Computed values

Calculations on MgAsP (C222, no. 21) (strained +1.5% in shear between [001] and [010]) with r2SCAN yield a median of the optical transition energies of 4.381 eV, a total energy per atom referenced to zero strain of 0.486 meV/atom and a σ_shear of 0.454 GPa. Calculations on Mg4Na2Cs2Sb3As (I4mm, no. 107) with PBEsol yield an electron effective mass of 0.14 m_0. With HSE06, we obtain for double perovskite NbLa2LiO6 (remark: doubtful) a hole conductivity effective mass (directional harmonic mean) of 2.271 m_0. With DD-RSH-CAM, we obtain for AgPbOBr (P4/nmm) (at 3 GPa) a calculated minimum vertical band gap of 2.132 eV. Calculations on cadmium beryllium oxide (Cd2Be3O5) (I-4m2, no. 119) with HSE06 yield a formation enthalpy of -1.92 eV/atom. With PBEsol+DMFT, we obtain for intermetallic Co2Pt4Ni3 (C2/m, no. 12) a maximum dynamically screened moment of a d shell in the paramagnetic state of 1.427 μB, a largest instantaneous d-electron local moment of 1.845 μB and a quasi-particle mass in units of the bare band mass of 2.640. Calculations on yttrium copper tungsten oxide (YCuW2O8) (P-1, no. 2) with r2SCAN yield a volume per atom of 12.9 Å^3/atom. In experiments on YCuW2O8 (P1), the volume is 12.59 Å³/atom (diffraction). With LDA, we obtain for CdI2-type vanadium(IV) telluride (biaxial ε∥ = +3%, (0001) plane) a near-Fermi-level density of states (DOS, window half-width ≈ 0.2 eV) of 0.848 states/eV per atom, an average electron speed at the Fermi level of 2.781 10⁵ m/s, a spin polarization P close to the Fermi level of 0.67 % and a largest local magnetic moment (spin contribution) of 0.429 μB. Calculations on intermetallic TiRu7 (Fm-3m, no. 225) with RPA@PBEsol (remark: doubtful: it includes the strain energy of another functional's geometry) yield a formation enthalpy of -0.07 eV/atom. Calculations on intermetallic V5Ir (Cmmm, no. 65) (biaxial ε∥ = +3%, (100) plane) with PBEsol yield a volume per atom of 13.4 Å^3/atom. Calculations on RuTiZrCa3O9 (Amm2, no. 38) with MACE-MPA-0 (machine-learned potential) (remark: without LO-TO splitting) yield an ω_max(Γ) of 794 cm⁻¹. Calculations on PdTeO3 (P21/m, no. 11) (biaxial ε∥ = +2%, (001) plane) with r2SCAN yield a photon energy at which the absorption coefficient reaches 10 μm⁻¹ of 2.171 eV, an optical reflectance for 589 nm light of 24.34 %, a n(589 nm) of 2.884, an Im(ñ) at 589 nm of 0.404, a n(193 nm) of 1.879 and an Im(ñ) at 193 nm of 1.300.